DFT results

formula; symmetry; case; theory; remark; result; experiment
BiSb3Se6; -; 2D sheet; DFT (PBEsol); -; electron affinity (EA) 5.12 eV; -
tantalum tungsten molybdenum sulfide (Ta2WMoS8); Pmm2; +1.6% uniaxial deformation along [100]; PBE+D3(BJ); -; "lattice parameter a 3.284 Å; lattice parameter b 11.95 Å; length of lattice vector c 5.585 Å; mass density 6.805 g/cm^3; mean nearest-neighbour distance 2.423 Å; minimum first-shell coordination distance d_min of Ta 2.449 Å"; -
K3InCl6; Fm-3m; -; DFT (LDA); -; atomic volume 29.5 Å³ per atom; K3InCl6 (P21/c): volume 27.65 Å³/atom (295 K, diffraction)
WReS2Se2; P3m1; -; PBE+D3(BJ); -; near-Fermi-level density of states (DOS, window half-width ≈ 0.2 eV) 0.487 states/eV per atom; -
Ti2SiGeN4O2; P1; biaxial ε∥ = +1%, (001) plane; DFT (PBEsol); -; "lattice parameter a 5.216 Å; lattice parameter b 5.724 Å; length of lattice vector c 5.653 Å; mass density 3.159 g/cm^3; mean nearest-neighbour distance 1.759 Å; minimum first-shell coordination distance d_min of Si 1.651 Å"; -
BaPCl; Cc; biaxial ε∥ = -1%, (001) plane; HSE06@PBE; -; calculated Eg^dir 1.718 eV; -
ordered CdS0.5Se0.5; R3m; biaxial ε∥ = +1.5%, (0001) plane; optB88-vdW; -; calculated Eg^dir 0.415 eV; -
lead hafnium zirconium oxide (Pb2HfZrO6); R3m; 1.5 GPa; DFT (PBE); -; "lattice parameter a 5.887 Å; length of lattice vector c 14.65 Å; mass density 8.839 g/cm^3; mean nearest-neighbour distance 2.123 Å; minimum first-shell coordination distance d_min of Zr 2.044 Å; longest Zr–X distance (X = first-shell neighbor) 2.186 Å"; -
ordered Mg0.5Zn0.5O; P-4m2; biaxial ε∥ = -2%, (001) plane; rigid-ion Morse (force field); -; "ΔE vs. the undeformed cell 2.327 meV per atom; mean in-plane stress σ∥ (positive = tensile) -1.649 GPa"; -
MnCl2; C2/m; +3% shear strain between [010] and [100]; rev-vdW-DF2; doubtful; average electron effective mass 2.26 m₀; -
Ta2Re2SeTe7; P3m1; -; DFT (PBEsol); -; near-Fermi-level density of states (DOS, window half-width ≈ 0.4 eV) 0.724 states/eV per atom; -
Al3AsP2; P3m1; -; DFT (PBEsol); without LO-TO splitting; top zone-centre optical mode 434 cm-1; -
Sr2Co5Cd5; P-6m2; -; DFT (PBE); -; "spin polarization near EF -57.74 %; maximum local spin moment 1.714 μB"; -
Bi4Te2Se; R-3m; uniaxial ε_[1-100] = +1.6%, ε⊥ = 0; PBE+D3(BJ); -; "ΔE vs. the undeformed cell 2.064 meV per atom; axial stress under uniaxial loading (tensile positive) 1.236 GPa"; -
Sc2BN3; P4/mmm; -; DFT (PBEsol); -; heat of formation -0.80 eV/atom; -
Pt6ZnAl; P4/mmm; -; DFT (PBE); -; "mass density 17.37 g/cm^3; mean nearest-neighbour distance 2.762 Å; lattice parameter a 5.557 Å; length of lattice vector c 3.909 Å; avg. NN distance at the Al site (12 neighbors) 2.766 Å"; -
RbKSn2O3; R-3m; -; DFT (PBE); -; lowest optical phonon frequency at Γ (imaginary shown as negative) -58.45 cm-1; -
potassium rubidium manganese fluoride (KRbMn2F6); Fm-3m; -; DFT (PBE); -; calculated Eg^dir 2.680 eV; -
YScB4N6; Cm; -; mBJ; -; harmonic average of the effective mass of holes over crystal directions 1.046 m₀; -
CoCuInAl; P4mm; -; DFT (PBE); -; heat of formation -0.14 eV/atom; -
Al4HfZrC5; R3m; -3% biaxial strain in the (0001) plane, other dimensions held; r2SCAN+rVV10; -; calculated band gap 0.00 eV; -
rubidium lead iodide (RbPb2I5); I4/mcm; biaxial ε∥ = +0.75%, (110) plane; PET-MAD-S 1.6 (machine-learned potential); -; "ΔE vs. the undeformed cell 0.420 meV per atom; mean in-plane stress σ∥ (positive = tensile) 0.217 GPa"; -
GeS; -; sheet, +1.2% biaxial strain in its plane; HSE06@PBE; -; calculated Eg^dir 2.066 eV; -
Ga6SbBi5; Pmm2; -; DFT (LDA); doubtful: it includes the strain energy of another functional's geometry; heat of formation 0.00 eV/atom; -
galena (lead sulfide); Fm-3m; -; DFT (PBE); -; atomic volume 27.1 Å³ per atom; volume 26.06 Å³/atom (250 K, diffraction)
Sn4Si4C5Ge3; P3m1; at 1.5 GPa; rev-vdW-DF2; -; "lattice parameter a 3.427 Å; length of lattice vector c 26.72 Å; mass density 5.285 g/cm^3; mean nearest-neighbour distance 2.096 Å; minimum first-shell coordination distance d_min of C 1.836 Å; longest C–X distance (X = first-shell neighbor) 2.163 Å"; -
Mo-Ti compound Mo3Ti; Pm-3n; -; DFT (PBE); -; lowest optical phonon frequency at Γ (imaginary shown as negative) 118.7 cm-1; -
Ga4PAs2Sb; Pm; -; DFT (PBEsol); without LO-TO splitting; top zone-centre optical mode 338 cm-1; -
Pt-Au compound PtAu; R-3m; -; DFT (PBE); -; "speed of sound (longitudinal, polycrystalline) 3.591 km s⁻¹; polycrystalline shear wave velocity 1.517 km s⁻¹; elastic-constant Debye temperature TD 199.9 K"; -
zirconium tantalum aluminum carbide (Zr3Ta3Al2C4); P3m1; -; DFT (PBEsol); -; near-Fermi-level density of states (DOS, window half-width ≈ 0.4 eV) 0.325 states/eV per atom; -
hexagonal lithium iodide; -; biaxial ε∥ = -1.5%, (0001) plane; DFT (PBEsol); -; average electron effective mass 0.33 m₀; -
sodium indate; R-3m; 4.5 GPa; DFT (PBE); -; atomic volume 12.4 Å³ per atom; -